Calculated properties

At the PBEsol level, neutral Si_Mg in MgSiN2 (magnesium silicon nitride) [#156] (36-atom supercell, elemental reference states) shows a ΔEf of 1.5 eV.
At the Stillinger-Weber (force field) level, CdHgSeTe [P3m1] shows an arithmetic mean of the Voigt and Reuss shear moduli of 19.50 GPa, an isotropic Young's modulus in the Voigt–Reuss–Hill (VRH) scheme of 51.36 GPa, a single-crystal elastic constant C11 of 74.47 GPa, a single-crystal elastic constant C12 of 35.43 GPa, a single-crystal elastic constant C13 of 30.78 GPa and a single-crystal elastic constant C33 of 77.20 GPa.
According to r2SCAN+rVV10, the (001) surface of RuO2 [P42/mnm] (4.6 Å film) has a vacuum work function of 4.5 eV. Experiment gives RuO2 (P42/mnm) a work function of 5 eV.
According to PBE, Nb_Cr in A15 trichromium silicide (x_Nb = 16.7%) has a mean density of states in a window of roughly ±0.4 eV centred on EF of 0.686 states/eV per atom.
At the PBEsol level, a (110)-oriented surface of orthorhombic tridymite (silicon dioxide) [#20] (film thickness 13.1 Å) shows a surface formation energy of 1.9 J m⁻². In experiments on SiO2 (phase not stated), the mean surface energy is 0.287 J/m².
At the r2SCAN level, ordered Ta0.5Nb0.5Te4 [#89] shows a cell volume per atom of 30 Å³/atom.
At the PBE level, Cu2SeS3 [Pm] shows a volumetric mass density of 4.758 g/cm^3, an average nearest-neighbour interatomic distance of 2.218 Å, a length of lattice vector a of 4.803 Å, a unit-cell parameter b of 3.667 Å, a cell length c of 5.990 Å and a cell angle beta (conventional cell) of 90.17 °.
According to rev-vdW-DF2, alpha-PbO [P4/nmm] has a cell volume per atom of 20 Å³/atom. As measured, it has a volume of 19.83 Å³/atom (295 K, diffraction).
According to HSE06, the (110) NaCl-type sodium bromide surface (film thickness 4.2 Å) has a theoretical Eg (direct) of 5.035 eV. When bulk NaBr (Fm-3m) is measured, the optical gap is 6.7 eV (lowest absorption peak).
At the PBEsol level, a (10-10)-oriented surface of MnBi (manganese bismuth) [#194] (film thickness 14.9 Å) shows a vacuum work function of 4.3 eV.
According to MACE-MPA-0 (machine-learned potential), neutral O_i in ordered In0.75Ga0.25N [#186] (32-atom supercell, elemental reference states) has a ΔEf of 0.5 eV.
At the optB86b-vdW level, KAuS [#63] shows a theoretical max. energy gap near EF of 2.058 eV and a theoretical energy gap between occupied and unoccupied states of 2.058 eV.
According to PBE+D4, a sheet of Bi2Te2Se [R-3m] (3 layers) has a cleaving energy of 0.4 J m⁻².
According to PBEsol, ordered Sn0.25Ge0.75F2 [#5] has an average distance d_avg from Sn to the 4 nearest atoms of 2.260 Å and an average distance d_avg from Ge to the 4 nearest atoms of 2.065 Å.
According to LDA, Y substituting for Zr in HfZrO4 [P-4m2] (1 in 4) (remark: doubtful: it includes the strain energy of another functional's geometry) has a ΔE_sub of 2.3 eV.
At the MACE-MPA-0 (machine-learned potential) level, the (010) Hg2ZnTe3 surface [#44] (film thickness 13.7 Å) shows a surface formation energy of 0.1 J m⁻².